ZrTe (P-6m2) / PET-OMAD-S (machine-learned potential) / cell volume per atom: 23 Å³/atom; vs expt.: volume 23.68 Å³/atom (diffraction)
CaRuRhC2 (I-4m2, tetragonal) / PET-OMAD-S (machine-learned potential) / E_form: 0.0 eV per atom